At the HSE06 level, Ir$_2$CaBP (#107) shows a lowest Γ-point phonon frequency excluding acoustic modes (imaginary reported as negative) of 110.0 cm⁻¹. According to r²SCAN+rVV10, MoPd6Al (P4/mmm) has a DOS near E$_F$ (about ±0.2 eV) of 0.476 states/eV per atom, a near-E$_F$ spin polarization of 55.12 % and a maximum site-projected spin moment of 1.028 Bohr magnetons. According to TM, Al$_2$Pt$_2$Rh (#12) has a mean atomic volume of 14.9 Å3/atom. At the r²SCAN level, ordered BeSn$_{0.5}$Ge$_{0.5}$P$_2$ (#82) shows a density ρ of 3.706 g cm⁻³, an average nearest-neighbor distance ⟨d$_{NN}$⟩ of 2.240 Å, a lattice parameter along the a axis of 5.296 Å, a unit cell dimension c of 10.65 Å and a mean distance d$_{avg}$ of the 4 nearest atoms from the Be site of 2.191 Å. According to GAM, LiAgIn2 (Fm-3m) has a lowest Γ-point phonon frequency excluding acoustic modes (imaginary reported as negative) of 112.2 cm⁻¹. According to HSEsol, Mg3Y3Zn2Al (P-62m) has a lowest Γ-point phonon frequency excluding acoustic modes (imaginary reported as negative) of 99.36 cm⁻¹. At the PET-OMAD-S (machine-learned potential) level, ordered Na$_{0.5}$Li$_{0.5}$TaS$_2$ (#164) (-1% isotropic strain within the (0001) plane) (remark: without LO-TO splitting) shows a highest Γ-point phonon frequency of 379 cm⁻¹. According to MACE-MPA-0 (machine-learned potential), PbSi$_7$C$_2$Ge$_6$ (#44) (remark: without LO-TO splitting) has a highest Γ-point phonon frequency of 483 cm⁻¹. At the QSGW level, h-BN (+3.6% shear, axes [11-20] and [0001]) (remark: doubtful: the step to a band edge, which was taken from another method's bands, may not hold here) shows a calculated E$_g$ (direct) of 7.295 eV. Experiment gives BN (hexagonal (h-BN), P63/mmc) a smallest direct gap of 6.45 eV (film, doped, 300 K, photocurrent excitation spectroscopy). At the r²SCAN level, MgMnPt2 (Pmmm) (at 4.5 GPa) shows a lattice parameter along the a axis of 3.484 Å, a unit cell dimension b of 4.116 Å, a unit cell dimension c of 4.117 Å, a density ρ of 13.20 g cm⁻³, an average nearest-neighbor distance ⟨d$_{NN}$⟩ of 2.696 Å and a shortest Pt nearest-neighbour distance of 2.696 Å. At the LDA level, NbZr2CN2 (Imm2) shows a DOS near E$_F$ (about ±0.2 eV) of 0.328 states/eV per atom. At the HSEsol level, Zn$_2$CuAu$_2$Hf (#12) shows a calculated E$_g$ of 0.00 eV. According to HSE06, CuSiAsSe (#160) has a lowest Γ-point phonon frequency excluding acoustic modes (imaginary reported as negative) of 64.93 cm⁻¹. According to PET-OMat-S (machine-learned potential), AlGa$_3$N$_3$Sb (#160) (remark: without LO-TO splitting) has a highest Γ-point phonon frequency of 645 cm⁻¹. According to optB86b-vdW, CdSe (#225) (-1% isotropic strain within the (001) plane) has a lowest Γ-point phonon frequency excluding acoustic modes (imaginary reported as negative) of 82.52 cm⁻¹. According to BLYP, Zn$_2$LaMgGe$_2$ (#164) has a formation energy from the elements of -0.39 eV atom⁻¹. At the LDA (VWN) level, GaRuMg (#47) (+1.6% isotropic strain within the (100) plane) shows a DOS near E$_F$ (about ±0.2 eV) of 0.656 states/eV per atom and a mean carrier speed at the Fermi energy of 4.210 10⁵ m/s. According to PET-OMAD-S (machine-learned potential), W3Mo3Al2 (R32) has a mean atomic volume of 15.0 Å3/atom. At the HSE06 level, AgAl6 (C2/m) shows a lowest Γ-point phonon frequency excluding acoustic modes (imaginary reported as negative) of 74.41 cm⁻¹. At the rigid-ion Morse (force field) level, Ca$_2$BaSiO$_5$ (#111) shows a frequency of the highest optical mode at Γ in the computed cell of 915.5 cm⁻¹. According to PET-MAD-S 1.6 (machine-learned potential), Zn$_2$Pd$_3$Cd$_2$Mg (#71) has a mean atomic volume of 16.1 Å3/atom. At the MACE-MPA-0 (machine-learned potential) level, YGaK$_2$O$_4$ (#10) shows a lowest Γ-point phonon frequency excluding acoustic modes (imaginary reported as negative) of -97.90 cm⁻¹. At the r²SCAN level, Os6AlSi (P4/mmm) shows a formation energy from the elements of 0.33 eV atom⁻¹. At the r²SCAN level, ZnCd$_2$Mg$_3$Te$_6$ (#115) shows a lowest Γ-point phonon frequency excluding acoustic modes (imaginary reported as negative) of 28.85 cm⁻¹, a mean κ$_{lat}$ (T = 300 K) of 5.133 W/(m·K), a κ$_{ph}$(300 K) perpendicular to the c axis of 5.815 W/(m·K), a phonon thermal conductivity along the c-axis at 300 K of 3.769 W/(m·K) and a mean κ$_{lat}$ of the monoisotopic crystal at T = 300 K of 5.271 W/(m·K). According to PBEsol, ordered AlP$_{0.5}$As$_{0.25}$Sb$_{0.25}$ (#38) has a hole effective mass (harmonic mean over directions) of 0.259 mₑ, a Hill shear modulus of 38.57 GPa, a Young's modulus (Voigt–Reuss–Hill average) of 98.26 GPa, a Poisson's ratio (Hill) of 0.274 and an empirical Vickers hardness estimate of 5.824 GPa. At the r²SCAN level, rhombohedral barium hexafluorostannate (R-3m, No. 166) (-2% uniaxial strain along [11-20]) shows a lattice parameter along the a axis of 7.538 Å, a unit cell dimension c of 7.436 Å, a density ρ of 5.116 g cm⁻³, an average nearest-neighbor distance ⟨d$_{NN}$⟩ of 2.066 Å, a shortest Sn nearest-neighbour distance of 1.969 Å and a longest Sn bond length in the first coordination shell of 1.972 Å. According to DD-PBE0, MgGaAlO4 (R3m) (on the lattice of MgInAlO4) has a calculated E$_g$ of 4.73 eV. At the r²SCAN level, Sr2Au3Pb (R-3m) shows a mean atomic volume of 25.0 Å3/atom. At the PET-OMAD-S (machine-learned potential) level, AgAlSiSe4 (I-4) (+1% uniaxial strain along [001]) shows a mean atomic volume of 23.8 Å3/atom. At the r²SCAN+D3(BJ) level, Al$_2$Se$_2$S (#8) shows a mean atomic volume of 21.7 Å3/atom. According to PBEsol, ordered Rb$_{0.5}$K$_{0.5}$O$_3$ (#12) (remark: without LO-TO splitting) has a highest Γ-point phonon frequency of 1338 cm⁻¹. According to PBEsol, ordered Cd$_{0.6}$Hg$_{0.4}$Se (#160) (-0.5% isotropic strain within the (10-10) plane) has a strain energy per atom of 0.290 meV/atom and an average in-plane normal stress (+ tensile, − compressive) of -0.333 GPa.